{"formula": "orthorhombic RbAg₂Cl₃", "sg": "Immm", "xc": "DFT (PBEsol)", "lowest optical phonon at the zone centre (negative if imaginary) [cm⁻¹]": 25.15}
{"formula": "β-Nb2C", "sg": "P-31m", "xc": "r2SCAN+SOC", "remark": "doubtful: it includes the strain energy of another functional's geometry", "formation energy [eV per atom]": -0.6, "measured": "Nb2C (β): formation enthalpy = -195 kJ/mol (298.15 K)"}
{"formula": "tetragonal LaCo₄B₄(001) slab", "sg": "P4₂/n", "case": "7.5 Å thick", "xc": "DFT (LDA)", "remark": "doubtful: it includes the strain energy of another functional's geometry", "surface energy [J/m²]": 2.8}
{"formula": "monoclinic TiWSi₄(100) slab", "sg": "C2/m", "case": "13.6 Å thick", "xc": "LDA (VWN)", "remark": "doubtful: it includes the strain energy of another functional's geometry", "surface energy [J/m²]": 1.5}
{"formula": "C54 titanium disilicide", "xc": "DFT (r2SCAN)", "lattice constant a [Å]": 4.781, "lattice constant b [Å]": 8.232, "lattice constant c [Å]": 8.516, "density [g/cm³]": 4.123, "mean distance to the nearest neighbour [Å]": 2.528, "shortest distance between two atoms [Å]": 2.519, "measured": "a = 4.8, b = 8.27, c = 8.55 Å (quoted from Rosenkranz and Frommeyer, on the paper's own axes), density = 4.1 g/cm³"}
{"formula": "orthorhombic Fe₁₀Ga₅Sn", "sg": "Immm", "xc": "DFT (PBEsol)", "remark": "doubtful: the cell and its end members may not have kept one structure", "energy of mixing from Fe5Ga3 and Fe5Sn3 in the Cmmm structure [meV/atom]": 22.31}
{"formula": "orthorhombic Mo₂RhPt", "sg": "Pmm2", "case": "neutral Pt_{Rh}, 32-site supercell, all Δμ = 0 relative to the elemental phases", "xc": "PET-OMAD-S (machine-learned potential)", "formation energy [eV]": -0.3}
{"formula": "PtTe", "case": "(101) film, about 14 Å thick", "xc": "vdW-DF-cx", "density of states within about 0.2 eV of the Fermi level [states/eV per atom]": 0.099}
{"formula": "monoclinic NbS₂Br₂", "sg": "C2/m", "case": "ultrathin sheet, thickness of 3 layers", "xc": "rVV10", "cleavage energy [J/m²]": 0.3}
{"formula": "KGdS2", "sg": "R-3m", "case": "(11-20) surface, 6.1 Å film", "xc": "DFT (r2SCAN)", "largest spin moment on one atom [μB]": 6.771}
{"formula": "monoclinic Ta₂W₂MoRu₅", "sg": "P2/m", "case": "neutral V_{Ta}, 30-site supercell, all Δμ = 0 relative to the elemental phases", "xc": "hybrid DFT (HSE06)", "remark": "doubtful: it includes the strain energy of another functional's geometry", "formation energy [eV]": 2.4}
{"formula": "orthorhombic TiVO₄", "sg": "Pmc2₁", "case": "neutral Vac_{Ti}, simulation box of 24 atoms", "xc": "hybrid DFT (HSE06)", "computed widest gap near the Fermi level [eV]": 2.641, "computed gap between filled and empty levels [eV]": 2.641, "net spin moment of the cell [μB]": 0.000, "largest spin moment on one atom [μB]": 0.000}